crystal, symmetry, system, method, mean atomic volume [Å3/atom], experiment
In3Al2P3As2, #44, -, PET-MAD-S 1.6 (machine-learned potential), 24.5, -
MgCdAs4, F222, 1 + 1 superlattice, PET-OMat-S (machine-learned potential), 25.8, -
Mg2In2O5, R3m, +3% uniaxial strain along [0001], DFT (r2SCAN), 13.1, -
linzhiite (iron disilicide), -, -2% uniaxial strain along [001], vdW-DF3-opt1, 12.2, unstrained FeSi2 (P4/mmm): volume = 12.88 Å³/atom (diffraction)
L21 ZrPd2Al, -, -, DFT (PBEsol), 16.3, -
Rh2CdAu3Zn6, #107, -, PET-OMat-S (machine-learned potential), 15.7, -
TiWC2, #160, -, r2SCAN+rVV10, 10.2, -
B2 ScAl, -, -, MS-B86bl, 19.5, -
ReNiB2, #38, -, TM, 9.0, -
BeCuAuSiSe4, #82, -, optPBE-vdW, 21.9, -
ScGaAlN3, #164, -, DFT (r2SCAN), 9.7, -
YTlS2, C2/m, -, DFT (PBEsol), 25.0, -
Ca2PdAuP2, #38, -, r2SCAN-L, 20.4, -
ScTi4Cu, #123, -, DFT (PBEsol), 16.8, -
AuCuS, #63, -, MACE-MPA-0 (machine-learned potential), 19.2, -
VGe, P213, -, PET-OMat-S (machine-learned potential), 14.6, -